Simulation summary

* ilmenite TiFeO3, +2% uniaxial strain along [0001]: GGA-PBE net moment 0.80 μB per atom
* Mg3MnO4 [#221], -1% biaxial strain in the (001) plane: GGA-PBEsol net moment 0.00 μB per atom
* YbMn2Sb2 [#164]: r²SCAN (remark: 4f moments left out) net moment 0.00 μB per atom
* TiTaCo6 [#123], +4.5% biaxial strain in the (100) plane: GGA-PBEsol net moment 0.56 μB per atom
* Cu2Mn3VO8 [#166]: GGA-PBEsol net moment 0.66 μB per atom
* WTi2ReS8 [#187]: GGA-PBE net moment 0.03 μB per atom
* Li4In3FeO8 [#12]: r²SCAN net moment 0.31 μB per atom
* siderite (FeCO3) [#167]: GGA-PBE net moment 0.80 μB per atom
* GaFeO3 [R-3]: LDA net moment 0.00 μB per atom [observed: GaFeO3 (orthorhombic Pc2_1n, Pna21): saturation moment per atom = 0.09 μB (ceramic, 5 K, vibrating sample magnetometry)]
* LiFeNbO4 [#74], +4.5% shear strain between [100] and [010]: GGA-PBE net moment 0.57 μB per atom
* Co3SeSi2S [#160]: GGA-PBE net moment 0.11 μB per atom
* NaLiMn4S8 [F-43m], +1% biaxial strain in the (110) plane: GGA-PBEsol net moment 0.72 μB per atom
* Mn5Co4Ni [P4/mmm]: GGA-PBE net moment 2.04 μB per atom
* HfVO4 [#26], -0.5% uniaxial strain along [001]: LDA net moment 0.14 μB per atom
* Rb2MnTe2 [#72], at 2 GPa: GGA-PBE net moment 1.00 μB per atom
* Li2CoMn3O8 [#166]: LDA net moment 0.57 μB per atom
* Fe2Co3Ni3 [#115]: GGA-PBE net moment 1.51 μB per atom
* NiPt6Ga [#123]: GGA-PBEsol net moment 0.00 μB per atom
* PtNi2 [#164]: TPSS net moment 0.55 μB per atom
* NbVW2S4Se4 [#187]: GGA-PBE net moment 0.06 μB per atom
* MgCd2MnS4 [#6], +1.8% shear strain between [100] and [001]: HSE net moment 0.62 μB per atom
* Re2O4Cl5 [#1]: LDA net moment 0.09 μB per atom
* Gd2Pt3Si2 [#55]: PBE+U net moment 0.00 μB per atom
* SnReSe4 [#10], at 1.5 GPa: GGA-PBEsol net moment 0.00 μB per atom